First-principles data

CaZn2Pb2 (space group P4/nmm); PBE; mean atomic volume: 26.9 Å³ per atom
vacancy-ordered double perovskite Rb2SnCl6 (space group Fm-3m), +3% uniaxial strain along [110], other dimensions held; PBEsol (remark: without LO-TO splitting); highest-frequency Γ mode without LO–TO splitting: 300 cm^-1; vs expt.: unstrained Rb2SnCl6 (Fm-3m): highest zone-centre phonon 318.2 cm⁻¹ (single crystal, 295 K, Raman)
TiMn5Sn2 (space group Amm2), -1.5% biaxial strain in the (100) plane; PBE (remark: doubtful); mean atomic volume: 14.3 Å³ per atom
Mn2Ag3Ni3 (space group P-4m2); MACE-MPA-0 (machine-learned potential); ΔEf: 0.17 eV per atom
BaMoO3 (space group Pm-3m), external pressure of 20 GPa; PBE+SOC; mean atomic volume: 12.2 Å³ per atom
ordered In0.5Al0.5P0.5Sb0.5 (space group P3m1); PBE; electronic density of states near the Fermi level (within about 0.2 eV): 0.077 states/eV per atom
NiZn (space group R-3m), optimized from the CuPt prototype; PBEsol (remark: doubtful: it includes the strain energy of another functional's geometry); energy relative to the CsCl-type phase: 106.6 meV per atom
HfWO4 (space group Pmn21), -1.2% biaxial strain in the (001) plane; PBE; longest Hf–neighbour distance in the first coordination sphere: 2.128 Å; out-of-plane strain normal to (001): 1.536 %
GeS (germanium monosulfide), nanosheet, uniaxial Δa/a0 = -1.5%, with a the shortest lattice vector; PBE+D3; E_vac − E_VBM: 5.13 eV
HfTi2N3 (space group P-3m1); PET-OMat-S (machine-learned potential); mean atomic volume: 10.4 Å³ per atom
Al4TeSeS2 (space group P3m1), at 1.5 GPa; LAK (remark: doubtful); effective mass of electrons: 0.67 m₀
ordered Cd0.25Hg0.25Zn0.5S (space group P3m1); PBE; effective mass of electrons: 0.11 m₀
ordered Zn0.875Mg0.125 (space group P-6m2); PBEsol; mean atomic volume: 14.7 Å³ per atom
ordered Cd0.5Zn0.5S (space group P3m1), biaxially strained by +4.5% in the (11-20) plane; PBEsol; a-axis lattice constant: 4.035 Å; unit cell dimension c: 27.31 Å; volumetric mass density: 4.361 g/cc; avg. NN distance rNN: 2.425 Å; minimum first-shell distance around Zn: 2.372 Å; longest Zn–neighbour distance in the first coordination sphere: 2.466 Å
ordered ZnS0.5Te0.5 (space group P3m1); r²SCAN; minimum optical phonon frequency ω_min at the Γ point (imaginary modes negative): 53.19 cm^-1
BN (boron nitride), nanosheet; LDA (remark: without LO-TO splitting); highest-frequency Γ mode without LO–TO splitting: 1392 cm^-1
ScGa3Al2N6 (space group Cm); optB88-vdW (remark: doubtful: it includes the strain energy of another functional's geometry); ΔEf: -1.31 eV per atom
ordered BaZr0.5Ti0.5O3 (space group P4/mmm); rSCAN (remark: doubtful: it includes the strain energy of another functional's geometry); ΔEf: -3.51 eV per atom
LuNbZr2H6 (space group Amm2), at 1.5 GPa; optB88-vdW; electronic density of states near the Fermi level (within about 0.2 eV): 0.527 states/eV per atom
hexagonal Ni2In (space group P63/mmc), at 1.5 GPa; PET-OMat-S (machine-learned potential); mean atomic volume: 13.9 Å³ per atom; vs expt.: Ni2In (P63/mmc) at ambient pressure: volume 13.56 Å³/atom (diffraction)
WNb3 (space group Pmma); PET-OMAD-S (machine-learned potential); ΔEf: -0.01 eV per atom
TiNb2N3 (space group C2/m); PET-OMat-S (machine-learned potential); Voigt–Reuss–Hill shear modulus: 124.8 GPa; VRH Young's modulus: 325.1 GPa
Mg2PBr (space group P-6m2); PBE; electronic density of states near the Fermi level (within about 0.4 eV): 0.350 states/eV per atom
Mn4N (space group P-43m); revPBE; electronic density of states near the Fermi level (within about 0.2 eV): 1.242 states/eV per atom
YScO3 (yttrium scandate) (space group R3c); PBEsol; volumetric mass density: 4.785 g/cc; avg. NN distance rNN: 2.089 Å; a-axis lattice constant: 5.536 Å; unit cell dimension c: 14.27 Å; ⟨dNN⟩ (Sc site, 6-fold coordination): 2.115 Å; vs expt.: YScO3 (perovskite, Pnma): density 4.931 g/cm³ (from unit-cell volume)
ordered Sn0.5Si0.5O2 (space group P2); SevenNet-0 (machine-learned potential); Voigt–Reuss–Hill shear modulus: 15.64 GPa; VRH Young's modulus: 37.98 GPa; VRH Poisson's ratio: 0.214; speed of sound (longitudinal, polycrystalline): 3.432 km/s; shear sound speed (polycrystalline): 2.070 km/s; Debye temperature from elastic constants: 270.5 K
Zr3SiO8 (space group P-43m), +3.6% uniaxial strain along [110]; r²SCAN; elastic strain energy: 10.21 meV per atom; uniaxial stress (+ tensile, − compressive): 8.444 GPa
Ba2BiTaO6 (space group P4/mmm); PBEsol; mean atomic volume: 15.6 Å³ per atom
Ba2LaTaO6 (space group R-3); MACE-MPA-0+D3(BJ) (machine-learned potential); minimum optical phonon frequency ω_min at the Γ point (imaginary modes negative): 29.30 cm^-1
ordered Mg0.2Zn0.8O (space group C2/m), biaxially strained by -1% in the (001) plane; r²SCAN+D4 (remark: doubtful); hole eff. mass (directional harmonic avg.): 0.882 m₀
YSc2In3N6 (space group P3m1), biaxially strained by +1% in the (0001) plane; PBEsol; a-axis lattice constant: 3.328 Å; unit cell dimension c: 15.71 Å; volumetric mass density: 6.690 g/cc; avg. NN distance rNN: 2.315 Å; minimum first-shell distance around Sc: 2.269 Å; longest Sc–neighbour distance in the first coordination sphere: 2.303 Å
Co10B4CTe (space group I422), biaxially strained by -3% in the (001) plane; PBE; electronic density of states near the Fermi level (within about 0.4 eV): 0.963 states/eV per atom; spin polarization near EF: -17.93 %; largest atomic spin magnetic moment: 0.295 μ_B; mean biaxial stress (tension positive): -12.17 GPa